DFT results

r2SCAN+D4 predicts that EuCdGeSe4 (Ama2) has a volume of 27 Å³/atom.
Experiment gives Mo2Hf (Fd-3m) a volume of 17.97 Å³/atom (diffraction). revPBE gives cubic Laves phase Mo2Hf a volume of 18 Å³/atom.
DFT (PBEsol) gives hexagonal Mo5Ge3 (P63/mcm) a volume of 15 Å³/atom.
In the lab, RbAuCl4 (C2/c) shows a volume of 29.33 Å³/atom (diffraction). MS2 predicts that RbAuCl4 (C2/c) has a volume of 30 Å³/atom.
Experiment gives B6O (R-3m) a volume of 7.34 Å³/atom (diffraction). optB88-vdW gives alpha-boron suboxide a volume of 7 Å³/atom.
As measured, FeBO3 (R-3c) has a volume of 8.95 Å³/atom (diffraction). PBE+D3 predicts that calcite-type iron borate (remark: D3 may have made this false) has a volume of 9 Å³/atom.
In experiments on Sn3ZnCs2Se8 (P212121), the volume is 32.44 Å³/atom (293 K, diffraction). vdW-DF-cx predicts that orthorhombic Sn3ZnCs2Se8 (P212121) has a volume of 32 Å³/atom.
As measured, TaV2 (Fd-3m) has a volume of 15.29 Å³/atom (diffraction). PBEsol, at 300 K with vibrations, on the crystal relaxed again in that gives C15 TaV2 (Fd-3m) a volume of 15 Å³/atom.
Experiment gives KZn4B3O9 (P2/c) a volume of 12.70 Å³/atom (diffraction). DFT (r2SCAN) predicts that monoclinic KZn4B3O9 (P2/c) has a volume of 13 Å³/atom.
revPBE predicts that orthorhombic CoLuC2 (Amm2) has a volume of 12 Å³/atom.
r2SCAN+D4 gives Re2C (P63/mmc) a volume of 11 Å³/atom.
r2SCANh predicts that tetragonal Au2LaGe2 (I4/mmm) has a volume of 21 Å³/atom.
In experiments on In2Na2SiS6 (Cc), the volume is 24.43 Å³/atom (293 K, diffraction). SCAN gives monoclinic In2Na2SiS6 (Cc) a volume of 25 Å³/atom.
As measured, AlO(OH) (Pnma) has a volume of 7.38 Å³/atom (diffraction). MS2 gives diaspore (aluminium oxyhydroxide) (Pnma) a volume of 7 Å³/atom.
Experiment gives CaTiSiO5 (C2/c) a volume of 11.49 Å³/atom (diffraction). LAK predicts that CaTiSiO5 (C2/c) has a volume of 12 Å³/atom.
As measured, K2WO4 (C2/m) has a volume of 18.36 Å³/atom (diffraction). vdW-DF3-opt2 predicts that monoclinic dipotassium tungstate (C2/m) has a volume of 18 Å³/atom.
vdW-DF2 predicts that cubic Laves phase yttrium dialuminide has a volume of 21 Å³/atom.
When CaMgSi (Pnma) is measured, the volume is 22.68 Å³/atom (100 K, diffraction). optB86b-vdW predicts that CaMgSi (Pnma) has a volume of 22 Å³/atom.
Experimentally, Sr2CuO2Br2 (I4/mmm) has a volume of 19.50 Å³/atom (diffraction). PBE0 predicts that Sr2CuO2Br2 (I4/mmm) has a volume of 21 Å³/atom.
DFT (r2SCAN) gives rhombohedral indium hydroxide (R-3) a volume of 9 Å³/atom.
In the lab, Sb2O3 (Fd-3m) shows a volume of 17.17 Å³/atom (diffraction). revPBE+D3 gives alpha-antimony(III) oxide a volume of 17 Å³/atom.
As measured, SnO (P4/nmm) has a volume of 18.13 Å³/atom (296 K, diffraction). PBE+D3 predicts that romarchite (tin monoxide) has a volume of 18 Å³/atom.
As measured, ZnF2 (P42/mnm) has a volume of 11.56 Å³/atom (diffraction). revTPSS gives rutile ZnF2 (P42/mnm) a volume of 12 Å³/atom.
When Bi2I4O13 (P212121) is measured, the volume is 15.62 Å³/atom (163 K, diffraction). DFT (PBEsol) predicts that orthorhombic Bi2I4O13 (P212121) has a volume of 15 Å³/atom.
LAK gives EuCdGeS4 (Ama2) a volume of 25 Å³/atom.
In experiments on MnNb2O6 (Pbcn), the volume is 11.73 Å³/atom (diffraction). HSEsol gives columbite manganese niobate a volume of 11 Å³/atom.
Experimentally, NaNO2 (Imm2) has a volume of 13.00 Å³/atom (30 K, diffraction). hybrid DFT (HSE06) gives orthorhombic sodium nitrite (Imm2) a volume of 14 Å³/atom.
Measurements on WCl6 (R-3) find a volume of 25.50 Å³/atom (diffraction). BLYP predicts that WCl6 (R-3) (remark: it relaxed far from the starting structure) has a volume of 137 Å³/atom.
Experiment gives NaNiO2 (C2/m) a volume of 9.98 Å³/atom (diffraction). optB88-vdW gives O'3-NaNiO2 (C2/m) a volume of 10 Å³/atom.
As measured, TlTiO(PO4) (Pna21) has a volume of 13.72 Å³/atom (293 K, diffraction). revPBE+D3 predicts that TlTiO(PO4) (Pna21) (remark: D3 may have made this false) has a volume of 14 Å³/atom.
In the lab, SeCl4 (C2/c) shows a volume of 27.18 Å³/atom (diffraction). PET-OMATPES (a learned potential that was trained on r2SCAN), at its own relaxed structure and not DFT's predicts that monoclinic selenium tetrachloride (C2/c) has a volume of 28 Å³/atom.
As measured, TaCo2 (Fd-3m) has a volume of 12.59 Å³/atom (diffraction). r2SCAN0 gives C15 TaCo2 (Fd-3m) a volume of 14 Å³/atom.